DFT results

When ZnMgSe2 in #115 (+0.75% shear deformation between [100] and [001]) is calculated with r²SCAN, the average lattice thermal conductivity at 300 K is 14.58 W/(m·K), the in-plane (⊥ c) lattice thermal conductivity at 300 K is 15.35 W/(m·K), the lattice thermal conductivity κL along c at 300 K is 13.04 W/(m·K) and the Tr(κL)/3 at 300 K with zero isotopic mass variance is 15.54 W/(m·K). We ran PET-MAD-S 1.6 (machine-learned potential) on BaTe in #221 (under an applied pressure of 6 GPa) and found that its average lattice thermal conductivity at 300 K is 5.935 W/(m·K) and its Tr(κL)/3 at 300 K with zero isotopic mass variance is 6.084 W/(m·K). When h-BN in P63/mmc (+1.5% uniaxial strain along [1-100]) is calculated with r²SCAN+rVV10 (remark: doubtful), the average lattice thermal conductivity at 300 K is 291.6 W/(m·K), the in-plane (⊥ c) lattice thermal conductivity at 300 K is 433.8 W/(m·K), the lattice thermal conductivity κL along c at 300 K is 7.310 W/(m·K) and the Tr(κL)/3 at 300 K with zero isotopic mass variance is 349.6 W/(m·K). When unstrained BN (hexagonal (α-BN), P63/mmc) is measured, the thermal conductivity is 2.9 W/(m K) (along c). When unstrained BN (hexagonal, P63/mmc) is measured, the thermal conductivity is 60 W/(m K) (ceramic) and the thermal conductivity is 390 W/(m K) (in the basal plane, 298 K, bulk). We ran PET-OMat-S (machine-learned potential) on GaSiCN in P3m1 and found that its average lattice thermal conductivity at 300 K is 165.2 W/(m·K), its in-plane (⊥ c) lattice thermal conductivity at 300 K is 178.2 W/(m·K), its lattice thermal conductivity κL along c at 300 K is 139.2 W/(m·K) and its Tr(κL)/3 at 300 K with zero isotopic mass variance is 179.3 W/(m·K). We ran PET-OMat-S (machine-learned potential) on GaCuSe2 in #156 (remark: metallic, and in good metals electrons carry most of the heat; the lattice part leaves out scattering by electrons, so may be too high) and found that its average lattice thermal conductivity at 300 K is 3.710 W/(m·K), its in-plane (⊥ c) lattice thermal conductivity at 300 K is 4.101 W/(m·K), its lattice thermal conductivity κL along c at 300 K is 2.930 W/(m·K) and its Tr(κL)/3 at 300 K with zero isotopic mass variance is 3.739 W/(m·K). We ran GGA-PBEsol on anatase TiO2 in I41/amd (+4.5% shear strain between [100] and [001]) (remark: doubtful) and found that its average lattice thermal conductivity at 300 K is 8.458 W/(m·K), its lattice thermal conductivity κL along c at 300 K is 5.080 W/(m·K) and its Tr(κL)/3 at 300 K with zero isotopic mass variance is 8.483 W/(m·K). In the lab, TiO2 (I41/amd) shows a thermal conductivity of 4.3 W/(m K) (film, 345 nm, along c, 295 K, time-domain thermoreflectance). In the lab, TiO2 (anatase, I41/amd) shows a thermal conductivity of 5.7 W/(m K) (300 nm polycrystalline sputtered film, through-thickness, electrical conductivity below 3 S/m, pulsed light heating thermoreflectance). When Zn2MgSeTe2 in #156 (+1.2% strain applied along the [0001] axis) is calculated with PET-OMAD-S (machine-learned potential), the average lattice thermal conductivity at 300 K is 6.545 W/(m·K), the in-plane (⊥ c) lattice thermal conductivity at 300 K is 6.509 W/(m·K), the lattice thermal conductivity κL along c at 300 K is 6.619 W/(m·K) and the Tr(κL)/3 at 300 K with zero isotopic mass variance is 6.750 W/(m·K). When CuAu-ordered InGaP2 in P-4m2 is calculated with GGA-PBEsol (remark: doubtful: two programs disagree under PBEsol), the average lattice thermal conductivity at 300 K is 56.03 W/(m·K) and the Tr(κL)/3 at 300 K with zero isotopic mass variance is 58.11 W/(m·K). We ran PET-OMat-S (machine-learned potential) on LiBeAs in P4/nmm and found that its average lattice thermal conductivity at 300 K is 7.932 W/(m·K), its in-plane (⊥ c) lattice thermal conductivity at 300 K is 9.751 W/(m·K), its lattice thermal conductivity κL along c at 300 K is 4.292 W/(m·K) and its Tr(κL)/3 at 300 K with zero isotopic mass variance is 7.946 W/(m·K). We ran PET-MAD-S 1.6+D3(BJ) (machine-learned potential) on TiHfSi2O8 in #21 (-1.5% strain applied along the [010] axis) and found that its average lattice thermal conductivity at 300 K is 3.232 W/(m·K) and its Tr(κL)/3 at 300 K with zero isotopic mass variance is 3.235 W/(m·K). When InP is calculated with r²SCAN, the average lattice thermal conductivity at 300 K is 77.52 W/(m·K) and the Tr(κL)/3 at 300 K with zero isotopic mass variance is 78.39 W/(m·K). When it is measured, the thermal conductivity is 68 W/(m K) (300 K, handbook value). We ran PET-MAD-S 1.6 (machine-learned potential) on wurtzite ZnTe in #186 (+1.5% biaxial strain parallel to (10-10)) and found that its average lattice thermal conductivity at 300 K is 20.31 W/(m·K), its in-plane (⊥ c) lattice thermal conductivity at 300 K is 20.43 W/(m·K), its lattice thermal conductivity κL along c at 300 K is 20.07 W/(m·K) and its Tr(κL)/3 at 300 K with zero isotopic mass variance is 21.25 W/(m·K). Experiment gives unstrained ZnTe (F-43m) a thermal conductivity of 0.18 W/(cm K) (300 K, lattice part) and a thermal conductivity of 18 W/(m K) (300 K). We ran GGA-PBEsol on Ge and found that its average lattice thermal conductivity at 300 K is 51.71 W/(m·K) and its Tr(κL)/3 at 300 K with zero isotopic mass variance is 57.41 W/(m·K). In experiments on Ge (Fd-3m), the thermal conductivity is 60 W/(m K) (300 K, handbook value). When Mg2SeS in P4/mmm (1 + 1 superlattice) is calculated with PET-OMat-S (machine-learned potential), the average lattice thermal conductivity at 300 K is 6.406 W/(m·K), the in-plane (⊥ c) lattice thermal conductivity at 300 K is 6.662 W/(m·K), the lattice thermal conductivity κL along c at 300 K is 5.894 W/(m·K) and the Tr(κL)/3 at 300 K with zero isotopic mass variance is 6.526 W/(m·K). We ran PET-OMAD-S (machine-learned potential) on Sr4BrCl7 in #215 and found that its average lattice thermal conductivity at 300 K is 1.503 W/(m·K) and its Tr(κL)/3 at 300 K with zero isotopic mass variance is 1.508 W/(m·K). We ran PET-OMat-S+D3(BJ) (machine-learned potential) on Zn3Mg2O5 in #119 (-2% biaxial strain parallel to (001)) and found that its average lattice thermal conductivity at 300 K is 28.84 W/(m·K), its in-plane (⊥ c) lattice thermal conductivity at 300 K is 34.10 W/(m·K) and its Tr(κL)/3 at 300 K with zero isotopic mass variance is 31.01 W/(m·K).